Simulation summary

Crystal  Space group  Case  Method  Average volume per atom [Å^3/atom]  measured
CoNi3Si8  Pmmm  +1% biaxial strain in the (001) plane  DFT-PBE  13  -
BCo10Ge6  P-31m  -  DFT-PBE  12  -
MoSe8W3  P-6m2  -  rVV10  21  -
Ge2LiNaO10Ta2  C2  under an applied pressure of 4 GPa  PET-OMAD-S (machine-learned potential)  12  -
nickel monosilicide  Pmmn  -  DFT-r2SCAN  11  NiSi (Pnma): volume = 12.10 Å³/atom (diffraction)
B3Co4  C2/c  +0.5% axial strain in the [100] direction  PET-OMat-S (machine-learned potential)  8  -
cesium hexachlorotitanate  Fm-3m  -  DFT-PBEsol  29  volume = 29.64 Å³/atom (diffraction)
C4HfSi3  P3m1  under an applied pressure of 3 GPa  SevenNet-l3i5 (machine-learned potential)  12  -
AlCs2GaS4  C2  biaxially strained by -1.2% in the (001) plane  rev-vdW-DF2  30  -
Ge2S7SeSn2  P3m1  -  DFT (LDA)  21  -
CoFeTe2  Imm2  biaxially strained by +1.2% in the (001) plane  PET-OMat-S (machine-learned potential)  19  -
2H delafossite silver cobalt oxide  -  biaxially strained by +0.75% in the (0001) plane  SevenNet-0 (machine-learned potential)  12  -
alpha-quartz germanium dioxide  -  -  DFT-PBEsol  14  volume = 13.53 Å³/atom (diffraction)
As3In4P  P3m1  -  DFT (LDA)  27  -
copper(I) sulfide  Pn-3m  biaxially strained by -1.5% in the (001) plane  DFT-PBEsol  19  unstrained Cu2S (P43212): volume = 15.02 Å³/atom (diffraction)
NbMo2Se4  C2/m  -  DFT-PBE  19  -